Calculated properties

Within HSE06, Cu2ZnSiS2Se2 (Fmm2) (remark: without LO-TO splitting) is found to have a highest phonon wavenumber at q = 0 (without LO–TO splitting) of 476 cm^-1.
Within PBEsol, CsAgH3 (I4/mmm) (remark: without LO-TO splitting) is found to have a highest phonon wavenumber at q = 0 (without LO–TO splitting) of 1647 cm^-1.
LaSc2F3At6 (Cm) (in the unit cell of LaY2F3At6) was studied in HSE06+D3(BJ) (remark: doubtful: a control may not isolate what it is meant to, or may not be quite as described; without LO-TO splitting), where its highest phonon wavenumber at q = 0 (without LO–TO splitting) equals 291 cm^-1.
GaAs (P42/mnm) (+3.6% isotropic strain within the (001) plane) was studied in AM05 (remark: without LO-TO splitting), where its highest phonon wavenumber at q = 0 (without LO–TO splitting) equals 261 cm^-1. Experimentally, unstrained GaAs (F-43m) has a highest zone-centre phonon of 268.2 cm⁻¹ (far-infrared ellipsometry).
NaAgHgGeSSe3 (P1) (-1% biaxial strain in the (010) plane) was studied in HSE06 (remark: without LO-TO splitting), where its highest phonon wavenumber at q = 0 (without LO–TO splitting) equals 371 cm^-1.
Within r2SCAN, GaB2As2Sb (P3m1) (remark: without LO-TO splitting) is found to have a highest phonon wavenumber at q = 0 (without LO–TO splitting) of 658 cm^-1.
orthorhombic CuGeO3 (Pmma) (ε_[010] = -1%, uniaxial) was studied in rVV10 (remark: not the ground state; without LO-TO splitting), where its highest phonon wavenumber at q = 0 (without LO–TO splitting) equals 785 cm^-1. Measurements on unstrained CuGeO3 (orthorhombic, Pmma) find a highest zone-centre phonon of 880 cm⁻¹ (powder, 300 K, FT-Raman spectroscopy).
AlN (P42/mnm) (+1% isotropic strain within the (110) plane) was studied in r2SCAN (remark: without LO-TO splitting), where its highest phonon wavenumber at q = 0 (without LO–TO splitting) equals 820 cm^-1. In the lab, AlN (F-43m) shows a highest zone-centre phonon of 646 cm⁻¹ (film, infrared spectroscopic ellipsometry).
Li2CdSnSe2Te2 (C2) was studied in SevenNet-0 (machine-learned potential) (remark: without LO-TO splitting), where its highest phonon wavenumber at q = 0 (without LO–TO splitting) equals 311 cm^-1.
TiNbSiC (P-6m2) was studied in PBEsol (remark: without LO-TO splitting), where its highest phonon wavenumber at q = 0 (without LO–TO splitting) equals 645 cm^-1.
Ni2AlSi2 (P-3m1) was studied in HSE06 (remark: without LO-TO splitting), where its highest phonon wavenumber at q = 0 (without LO–TO splitting) equals 413 cm^-1.
CdHg4STe4 (Imm2) (in the unit cell of MgHg4STe4) was studied in PBEsol (remark: without LO-TO splitting), where its highest phonon wavenumber at q = 0 (without LO–TO splitting) equals 237 cm^-1.
Within PET-MAD-S 1.6 (machine-learned potential), TlAlCl2F4 (C2/m) (remark: without LO-TO splitting) is found to have a highest phonon wavenumber at q = 0 (without LO–TO splitting) of 645 cm^-1.
PtCu3 (Pm-3m) (+2.4% biaxial strain in the (001) plane) was studied in HSE06 (remark: without LO-TO splitting), where its highest phonon wavenumber at q = 0 (without LO–TO splitting) equals 223 cm^-1.
BeC2 (P42/mnm) was studied in r2SCAN+rVV10 (remark: without LO-TO splitting), where its highest phonon wavenumber at q = 0 (without LO–TO splitting) equals 1982 cm^-1.
Within PET-OMAD-S (machine-learned potential), SrAl2C2 (P-3m1) (remark: without LO-TO splitting) is found to have a highest phonon wavenumber at q = 0 (without LO–TO splitting) of 543 cm^-1.
CsGaAsH (P3m1) was studied in PBEsol (remark: without LO-TO splitting), where its highest phonon wavenumber at q = 0 (without LO–TO splitting) equals 1617 cm^-1.
Within PBEsol, Cd4ZnS5 (I-4m2) (remark: without LO-TO splitting) is found to have a highest phonon wavenumber at q = 0 (without LO–TO splitting) of 300 cm^-1.
Within LDA, In2Ga2PAs3 (R3m) (+3% isotropic strain within the (10-10) plane) (remark: without LO-TO splitting) is found to have a highest phonon wavenumber at q = 0 (without LO–TO splitting) of 310 cm^-1.
AuNi2Zn (I-4m2) (on the lattice of AuCu2Zn) was studied in MACE-MPA-0 (machine-learned potential) (remark: without LO-TO splitting), where its highest phonon wavenumber at q = 0 (without LO–TO splitting) equals 168 cm^-1.
PdPt2Bi2 (R-3m) (+2% biaxial strain in the (0001) plane) was studied in PBEsol (remark: without LO-TO splitting), where its highest phonon wavenumber at q = 0 (without LO–TO splitting) equals 174 cm^-1.
Within r2SCAN, Sr4Se2BrCl3 (Cm) (in the unit cell of Sr4Te2BrCl3) (remark: without LO-TO splitting) is found to have a highest phonon wavenumber at q = 0 (without LO–TO splitting) of 174 cm^-1.
Within PBEsol, LiBeP (P-6m2) (remark: without LO-TO splitting) is found to have a highest phonon wavenumber at q = 0 (without LO–TO splitting) of 705 cm^-1.
Within PET-OMAD-S+D3(BJ) (machine-learned potential), CdI2-type HfS2 (at a pressure of 8 GPa) (remark: without LO-TO splitting) is found to have a highest phonon wavenumber at q = 0 (without LO–TO splitting) of 372 cm^-1. Experimentally, HfS2 (1T, P-3m1) at ambient pressure has a highest zone-centre phonon of 337.4 cm⁻¹ (single crystal, 300 K, Raman scattering).
Ta2ZrGe6 (C222) was studied in PBEsol (remark: without LO-TO splitting), where its highest phonon wavenumber at q = 0 (without LO–TO splitting) equals 269 cm^-1.
Within HSE06, CaCo2P2 (I4/mmm) (remark: without LO-TO splitting) is found to have a highest phonon wavenumber at q = 0 (without LO–TO splitting) of 366 cm^-1.
HfGeO4 (I-4m2) was studied in PBEsol (remark: without LO-TO splitting), where its highest phonon wavenumber at q = 0 (without LO–TO splitting) equals 733 cm^-1.
Within HSE12s, LaPd2Al (R-3m) (remark: without LO-TO splitting) is found to have a highest phonon wavenumber at q = 0 (without LO–TO splitting) of 273 cm^-1.
Within r2SCAN, Na2Hf2O5 (C2/m) (remark: without LO-TO splitting) is found to have a highest phonon wavenumber at q = 0 (without LO–TO splitting) of 815 cm^-1.
LaTi2PdAu (I4mm) (in the unit cell of LaTi2PdRh) was studied in MACE-MPA-0 (machine-learned potential) (remark: without LO-TO splitting), where its highest phonon wavenumber at q = 0 (without LO–TO splitting) equals 224 cm^-1.
Within HSE06, Ga2MoWO8F2 (P-4m2) (ε_[100] = -1.6%, uniaxial) (remark: without LO-TO splitting) is found to have a highest phonon wavenumber at q = 0 (without LO–TO splitting) of 1063 cm^-1.
Within r2SCAN, Cd2Pb2SnS5 (R3m) (remark: without LO-TO splitting) is found to have a highest phonon wavenumber at q = 0 (without LO–TO splitting) of 254 cm^-1.